DFT results

* Ba2TiSnO6 (barium titanium tin oxide) in #123, -0.75% [100] uniaxial strain: PBEsol atomic volume 13.3 Å^3/atom
* Mg3MnO4 (magnesium manganese oxide) in #221, +2% isotropic strain within the (001) plane: rigid-ion Morse (force field) atomic volume 10.1 Å^3/atom
* ordered In0.75Ga0.25P in #215: PET-OMAD-S (machine-learned potential) atomic volume 24.0 Å^3/atom
* CuCoP in P-62m: PBE atomic volume 11.5 Å^3/atom
* SrPbTi2O6 (strontium lead titanium oxide) in #107: MACE-MPA-0 (machine-learned potential) atomic volume 12.7 Å^3/atom
* Ir-Cu-Al compound Ir2Cu3Al3 in #187: PBE atomic volume 14.8 Å^3/atom
* ScGa2N3 (scandium gallium nitride) in #44: MACE-MPA-0+D3(BJ) (machine-learned potential) atomic volume 12.3 Å^3/atom
* ordered Ta0.5Nb0.5N in #150, +0.75% [1-100] uniaxial strain: PBEsol atomic volume 11.3 Å^3/atom
* δ-HfN, under an applied pressure of 10 GPa: PBE atomic volume 11.3 Å^3/atom; vs observed: HfN (Fm-3m) at ambient pressure: volume 11.53 Å³/atom (diffraction)
* HfZrSi2O8 in #119: PET-MAD-S 1.6 (machine-learned potential) atomic volume 10.9 Å^3/atom
* PtPdSe4 in P21/c, -0.5% biaxial strain in the (001) plane: optB88-vdW atomic volume 23.1 Å^3/atom
* CdMg7S6Te2 in #156: PET-OMat-S (machine-learned potential) atomic volume 26.0 Å^3/atom